Calculated properties

Task: estimate the optB88-vdW result for N2 Ta1 W1 (space group P4/mmm).
Answer: average volume per atom 10.6 Å³ per atom

Q: What does rev-vdW-DF2 give for C2 Si1 Ta1 (space group Pmm2)?
A: The calculated density is 8.330 g/cm3, the mean nearest-neighbor separation is 1.823 Å, the a-axis lattice constant is 2.596 Å, the b-axis lattice constant is 2.892 Å, the unit-cell parameter c is 6.189 Å and the average distance from the Ta site to its 4 nearest neighbors is 2.454 Å.

Task: estimate the GGA-PBEsol result for L21-TiNi₂Al.
Answer: stiffness matrix element C44 105.0 GPa, ν_H 0.324, longitudinal sound velocity v_l (polycrystalline) 6.529 km s⁻¹, aggregate shear-wave velocity V_S 3.332 km s⁻¹ and Θ_D (elastic) 480.5 K
Measurements on TiNi2Al (Fm-3m) find a Debye temperature of 411 K (calorimetric, low-temperature specific heat).

Q: What does r²SCAN give for Li2V3SbO8 (space group R-3m)?
A: The net magnetization is 0.00 μB/atom.

Q: What does r²SCAN give for Hf1 N6 Nb5 (space group C2/m) (uniaxial strain ∥ [100]: -1.2%)?
A: The maximum first-shell N–neighbour separation r_max is 2.353 Å.

Q: What does GGA-PBE give for K2SeO (space group P-6m2)?
A: The ΔH_f is -0.88 eV per atom.

Q: What does GGA-PBEsol give for PtCu3 (space group Pm-3m)?
A: The ΔH_f is -0.13 eV per atom.
As measured, it has a formation enthalpy of -43.2 kJ/mol.

Q: What does GGA-PBEsol give for Au1 Co1 Fe3 Pd1 (space group Amm2) (constrained to the Fe₃CoPdNi lattice)?
A: The density of states N(E) averaged over approximately E_F ± 0.2 eV is 0.596 states/eV per atom, the near-E_F spin polarization is -53.60 % and the maximum site-projected spin moment is 2.692 μB.

Task: estimate the MACE-MPA-0 (machine-learned potential) result for Al1 O3 Y1 (space group R3̄c) (ε_biax = -0.5% in the (0001) plane).
Answer: average volume per atom 10.3 Å³ per atom
In the lab, unstrained Al1 O3 Y1 (P63/mmc) shows a volume of 12.34 Å³/atom (diffraction).

Q: What does GGA-PBEsol give for A-type Gd₂O₃ (remark: doubtful)?
A: The electron effective mass is 3.14 m₀.

Task: estimate the GGA-PBEsol result for Si1 Ti1 (space group Cmmm) (uniaxial ε_[001] = +1.6%, ε_⊥ = 0).
Answer: computed electronic band gap 0.00 eV
As measured, unstrained Si1 Ti1 (Pnma) has a band gap of 0 eV (metallic, no gap).

Task: estimate the GGA-PBEsol result for Ca3 H3 P1 (space group Pm3̄m).
Answer: calculated density 1.665 g/cm3, mean nearest-neighbor separation 2.679 Å, a-axis lattice constant 5.358 Å and average distance from the H site to its 4 nearest neighbors 2.679 Å

Q: What does BLYP give for C1 Ta1 (space group P6₃/mmc)?
A: The density of states N(E) averaged over approximately E_F ± 0.2 eV is 0.445 states/eV per atom and the average Fermi velocity is 6.030 10⁵ m/s.

Task: estimate the GGA-PBE result for Al1 Ga1 In1 P3 (space group P3m1).
Answer: B_0 71 GPa

Task: estimate the r²SCAN result for SiS2 (space group Pa-3).
Answer: computed electronic band gap 0.00 eV

Q: What does rev-vdW-DF2 give for S2 Ti1 (space group P6₃mc)?
A: The calculated density is 3.228 g/cm3, the mean nearest-neighbor separation is 2.419 Å, the a-axis lattice constant is 3.386 Å, the unit-cell parameter c is 11.61 Å and the average distance from the Ti site to its 6 nearest neighbors is 2.420 Å.
As measured, S2 Ti1 (P-3m1) has a density of 3.28 g/cm³.

Task: estimate the GGA-PBEsol result for Ta2Nb2CrN5 (space group C2/m).
Answer: net magnetization 0.25 μB/atom

Q: What does RPBE give for Hf1 N3 Ti2 (space group C2/m) (atomic ordering with C2/m symmetry)?
A: The average volume per atom is 10.6 Å³ per atom.

Q: What does GGA-PBE give for 4H-SiC (space group P63mc) (-0.8% biaxial strain in the (0001) plane)?
A: The average volume per atom is 10.3 Å³ per atom.
In the lab, unstrained SiC (R3m) shows a volume of 10.33 Å³/atom (diffraction).

Q: What does GW (G0W0 from PBE) give for Al2 Ga1 O6 Sc1 (space group R3)?
A: The computed smallest direct gap is 6.641 eV.

Task: estimate the GGA-PBE result for O5 Ta2 (space group Cm) (uniaxial strain ∥ [001]: -0.8%).
Answer: a-axis lattice constant 12.75 Å, b-axis lattice constant 7.071 Å, unit-cell parameter c 7.151 Å, calculated density 7.998 g/cm3, mean nearest-neighbor separation 1.950 Å and distance from tantalum to the closest atom in its first coordination shell 1.868 Å
In experiments on unstrained O5 Ta2 (orthorhombic), the density is 8 g/cm³.

Q: What does GW (G0W0 from PBE) give for half-Heusler TiNiSi (uniaxial strain ∥ [111]: +1.6%)?
A: The computed electronic band gap is 1.04 eV.

Q: What does SCAN give for an atomically thin sheet of Cd1 Cl2?
A: The electron affinity (EA) is 3.77 eV.

Q: What does GGA-PBEsol give for rock-salt InN (space group Fm-3m)?
A: The average volume per atom is 12.6 Å³ per atom.
Experiment gives InN (P63mc) a volume of 15.39 Å³/atom (diffraction).

Task: estimate the MS2 result for Ga2AlP3 (space group Cc) (remark: doubtful: it includes the strain energy of another functional's geometry).
Answer: ΔH_f -0.53 eV per atom

Q: What does PET-OMat-S (machine-learned potential) give for LaCdGe (space group P-6m2)?
A: The B_0 is 57 GPa.

Q: What does GGA-PBEsol give for B1 Lu1 Ru1 (space group P6̄2m) (remark: doubtful)?
A: The ΔH_f is -0.41 eV per atom.

Q: What does PET-OMat-S (machine-learned potential) give for α-WO₃ (space group P4/ncc)?
A: The total energy with respect to the P4/nmm structure is 0.00 meV per atom.

Q: What does GGA-PBEsol give for Fe2 Ni9 Pt1 (space group P4/mmm) (ε_biax = +1% in the (001) plane)?
A: The a-axis lattice constant is 3.567 Å, the unit-cell parameter c is 10.41 Å, the calculated density is 10.47 g/cm3, the mean nearest-neighbor separation is 2.458 Å, the distance from nickel to the closest atom in its first coordination shell is 2.439 Å and the maximum first-shell Ni–neighbour separation r_max is 2.560 Å.

Task: estimate the SevenNet-l3i5 (machine-learned potential) result for ScAlSe3 (space group P63/mmc).
Answer: ΔH_f -1.11 eV per atom

Task: estimate the SevenNet-0 (machine-learned potential) result for ordered Sn₀.₅Ge₀.₅OTe (space group Cmmm).
Answer: ΔH_f -0.61 eV per atom

Q: What does r²SCAN give for Al1 Sc2 (space group P6₃/mmc)?
A: The a-axis lattice constant is 4.890 Å, the unit-cell parameter c is 6.174 Å, the calculated density is 3.037 g/cm3 and the mean nearest-neighbor separation is 2.911 Å.
In experiments on Al1 Sc2 (P63/mmc), a = 4.888, c = 6.166 Å (Ni2In type, powder, X-ray diffraction).